First-principles data

Calculations on GaB2N2P (I-4m2) (-1% biaxial strain in the (110) plane) with SevenNet-0 (machine-learned potential) (remark: doubtful: it relaxed to a cell whose proportions differ from the given one's by over 8%) yield an energy relative to the unstrained cell of 1.286 meV/atom and a mean in-plane stress, positive in tension of -2.121 GPa.
With GGA-PBEsol, we obtain for L12-ordered Pt3Co a volume of 14.1 Å³/atom. In the lab, Pt3Co (Pm-3m) shows a volume of 14.06 Å³/atom (diffraction).
Calculations on cubic NbRhCo4 (F-43m) with MACE-MPA-0 (machine-learned potential) (remark: without LO-TO splitting) yield a highest zone-center phonon of 282 cm-1.
With HSE, we obtain for tetragonal Al5AsSb4 (I-4) (at 1 GPa) a calculated band gap of 1.79 eV.
With r²SCAN, we obtain for Ag2LaSi2 (P4/mmm) a formation energy of -0.42 eV/atom.
Calculations on hexagonal ZrAgAl (P-6m2) with GGA-PBEsol yield an elastic Debye temperature of 375.9 K.
With AM05, we obtain for tetragonal Zr2NbAuN (P4/mmm) a volume of 16.4 Å³/atom.
With r²SCAN, we obtain for trigonal RbLiTeCl6 (P312) a volume of 31.3 Å³/atom.